Simulation summary

[LDA] Mg3WPd12 in No. 123: average DOS within approximately ±0.4 eV of the Fermi level = 0.723 states/eV per atom
[HSE06] Mg2HgSe2Te in Cmc21: formation energy per atom = -0.96 eV per atom
[optB88-vdW] C20H28Br2O4 in No. 14, at a pressure of 4 GPa: cell volume per atom = 8.0 Å^3/atom [measured: C20H28Br2O4 (P21/c) at ambient pressure: volume = 9.72 Å³/atom (100 K, diffraction)]
[r2SCAN+D3(BJ)] Zr3S3Se2Te in No. 8: formation energy per atom = -1.63 eV per atom
[r2SCAN] Ti2Se in P63/mmc: ρ = 5.513 g/cm^3, ⟨d_NN⟩ = 2.592 Å, length of lattice vector a = 3.284 Å, c-axis lattice parameter = 11.27 Å, mean Ti-site bond distance (CN = 6) = 2.710 Å
[LDA] C6Al2Cl10N2S4 in No. 2 (remark: doubtful): electron band mass = 1.81 m₀
[r2SCAN] YCoGa5 in No. 123, ε_biax = +2.25% in the (001) plane: ε_⊥ (normal to the (001) plane) = -1.271 %
[HSEsol] YInPb2O7 in Imma, on the lattice of YInRu2O7: calculated E_g = 2.19 eV
[HSE06+D3(BJ)] YTaS4 in P2/m (remark: doubtful): electron band mass = 0.41 m₀
[PET-OMat-S (machine-learned potential)] 1T-tantalum(IV) sulfide in No. 164 (remark: doubtful: it includes the strain energy of another functional's geometry): formation energy per atom = -1.03 eV per atom [measured: TaS2 (hexagonal): formation enthalpy = -354 kJ/mol (298 K)]
[PBEsol] Mo3PtB4 in No. 47: formation energy per atom = -0.41 eV per atom
[PBEsol] FeHfF6 in No. 148: cell volume per atom = 16.3 Å^3/atom
[LDA] Nb6C5S in P-31m: calculated E_g = 0.00 eV
[PBEsol] VCu2 in No. 71: transverse sound velocity v_t of the polycrystalline aggregate = 2.490 km/s, Θ_D (elastic) = 366.8 K
[r2SCAN] ordered Pb3Cd2Se2Te0.5S2.5 in No. 6: cell volume per atom = 25.9 Å^3/atom
[PBEsol+D3(BJ)] TeAsBr in P3m1: lowest zone-centre optic mode frequency (negative when imaginary) = 89.63 cm⁻¹